Computed values

formula  space group  case  theory  remark  result  lab value
MoPt4  I4/m  -1% biaxial strain in the (001) plane  r²SCAN  -  lowest optical phonon frequency at Γ (imaginary shown as negative) 116.7 cm⁻¹  -
BiAg5Ba2S6  C2/m  -  PBEsol  -  CBM effective mass 0.58 mₑ  -
MnPt3Fe2  C2/m  -  HSE06  not the ground state  DOS within ~0.2 eV of EF 0.295 states/eV per atom; spin polarization near EF -40.19 %; maximum atom-resolved spin moment 4.322 Bohr magnetons  -
t-ZrO2  -  -  rigid-ion Morse (force field)  doubtful  average volume per atom 11.0 Å3/atom  volume = 11.13 Å³/atom (diffraction)
Ni3Ti2  C2/m  -  PBEsol  -  DOS within ~0.2 eV of EF 0.947 states/eV per atom; shear modulus (VRH average) 56.17 GPa; Young's modulus (Voigt–Reuss–Hill average) 152.8 GPa; νH 0.360; longitudinal wave speed cL in a polycrystal 5.918 km/s; polycrystalline transverse sound velocity 2.770 km/s  -
GaVTa  Imma  -  HSE12s  -  average volume per atom 15.0 Å3/atom  -
CdMg3O4  Cmmm  external pressure of 15 GPa  PET-OMat-S (machine-learned potential)  -  average volume per atom 9.8 Å3/atom  -
Mo7NbC4  P3m1  -  r²SCAN  -  ΔEf -0.19 eV/atom  -
SrSe3  P-421m  -  PBEsol on HSE06 bands + SOC  -  electron mobility averaged over all directions at 300 K 30.18 cm²/(V s); basal-plane electron mobility at 300 K 36.12 cm²/(V s); c-axis electron mobility at 300 K 18.29 cm²/(V s)  -
GaZnZrHf  I-4m2  -  LDA  -  calculated bandgap energy 0.00 eV  -
Au2LaRbBr6  R3  in the unit cell of RbLaIn2Br6  PBEsol  -  orientationally averaged electronic relative permittivity εr,∞ 3.516; directionally averaged long-wavelength refractive index 1.875; double refraction (ne − no) -0.142  -
In2AlP2Sb  P3m1  -  MACE-MPA-0 (machine-learned potential)  -  lowest optical phonon frequency at Γ (imaginary shown as negative) 42.97 cm⁻¹  -
AlMgZr2  Pmmm  -  HSE06  doubtful: it includes the strain energy of another functional's geometry  ΔEf -0.21 eV/atom  -
RbKMgH4  I4mm  at 20 GPa  PBEsol+D4  -  static dielectric constant ε0 6.2  -
TiCaF6  Fm-3m  -  LDA  -  average volume per atom 16.7 Å3/atom  TiCaF6 (R-3m): volume = 16.99 Å³/atom (diffraction)
KNa2At3  P-3m1  -  r²SCAN  -  direction-averaged hole mass mh (harmonic mean) 0.771 mₑ  -
AlGa2N2P  Imm2  (100) in-plane biaxial strain of +0.5%  PBEsol  -  total energy per atom referenced to zero strain 0.643 meV/atom; average in-plane normal stress (+ tensile, − compressive) 1.534 GPa  -
Sr5Te3SSe  Cm  -  HSE06  -  average volume per atom 34.0 Å3/atom  -
RbCs2Br3F6  C2/m  -  PBEsol  -  direction-averaged hole mass mh (harmonic mean) 3.161 mₑ; maximum zone-centre vibrational frequency of the computational cell 455.2 cm⁻¹; RbBrF2–CsBrF2 mixing energy (R-3m endmembers as reference) 0.193 meV/atom  -
MgZrPtAg  F-43m  -  LDA (VWN)  -  DOS within ~0.2 eV of EF 0.701 states/eV per atom; mean Fermi velocity ⟨vF⟩ 4.235 10⁵ m/s  -
SnBaS3  R-3c  -  revTPSS  -  calculated bandgap energy 0.38 eV  -
orthorhombic CuSrO2  -  sheared by +1.2% between the [010] and [001] axes  r²SCAN  -  calculated bandgap energy 0.00 eV  unstrained CuSrO2 (Cmcm): band gap = 1.42 eV (single crystal, 300 K, polarized absorption)
Ir2B  P63/mmc  -  r²SCAN  -  DOS within ~0.2 eV of EF 0.610 states/eV per atom; polarization-averaged intraband plasma energy 7.624 eV; unscreened plasma energy in the basal plane 8.251 eV; unscreened plasma frequency along c 6.182 eV; ρ × λ (directional average) 6.026 10⁻¹⁶ Ω m²; basal-plane ρλ 5.287 10⁻¹⁶ Ω m²  -
Sr2ZnSbBi  Cmc21  -  r²SCAN  -  ΔEf -0.92 eV/atom  -